{"compound": "C4H6Cl10Si4", "space_group": "P-1, No. 2", "system": "under 4 GPa pressure", "method": "rVV10", "theoretical direct gap E_g,dir [eV]": 5.002}
{"compound": "CBr3F", "space_group": "Pnma, No. 62", "method": "HSE06+D3(BJ)", "theoretical direct gap E_g,dir [eV]": 4.801}
{"compound": "Al2Cu2Se2TeS", "space_group": "P1, No. 1", "method": "HSE06", "theoretical direct gap E_g,dir [eV]": 2.176}
{"compound": "Ba2BiSb3S8", "space_group": "Cm", "method": "r2SCAN+D3(BJ)", "theoretical direct gap E_g,dir [eV]": 1.528}
{"compound": "C10H14MgN4O8", "space_group": "P-1, No. 2", "system": "under 2 GPa pressure", "method": "r2SCAN+rVV10", "theoretical direct gap E_g,dir [eV]": 3.460}
{"compound": "AgBC4N4", "space_group": "P-43m, No. 215", "system": "(001) plane strained biaxially by +1.6%", "method": "HSE12", "theoretical direct gap E_g,dir [eV]": 6.620, "median energy of optical transitions [eV]": 10.42}
{"compound": "demicheleite-(I) (BiSI)", "space_group": "Pnma, No. 62", "method": "rev-vdW-DF2", "theoretical direct gap E_g,dir [eV]": 1.694, "lab value": "smallest direct gap = 1.63 eV (room-temperature photoluminescence peak)"}
{"compound": "In2B3N5", "space_group": "I-4m2, No. 119", "system": "under 8 GPa pressure", "method": "LAK", "theoretical direct gap E_g,dir [eV]": 1.134}
{"compound": "TiSi2O6", "space_group": "C2, No. 5", "method": "GW (G₀W₀@PBEsol)", "theoretical direct gap E_g,dir [eV]": 7.369}
{"compound": "RhCaO6Br", "space_group": "P312, No. 149", "system": "(0001) plane strained biaxially by -2.4%", "method": "M11-L", "theoretical direct gap E_g,dir [eV]": 2.118}
{"compound": "Mg2Si", "space_group": "Fm-3m", "system": "+1.6% uniaxial strain along [111]", "method": "r²SCAN", "theoretical direct gap E_g,dir [eV]": 2.333, "lab value": "unstrained Mg2Si (fluorite, Fm-3m): smallest direct gap = 2.1 eV (Γ15 to Γ1 transition, from optical spectra)"}
{"compound": "Na2Ta2Se3S", "space_group": "P3m1", "method": "HSE06", "theoretical direct gap E_g,dir [eV]": 1.532}